{"compound": "Al3Pt2", "space_group": "P-3m1, No. 164", "method": "MACE-MPA-0 (a learned potential that was trained on PBE), at its own relaxed structure and not DFT's", "volume [Å³/atom]": 16.2}
{"compound": "antifluorite sodium telluride", "method": "revPBE", "volume [Å³/atom]": 34.4, "experimental value": "volume 32.60 Å³/atom (diffraction)"}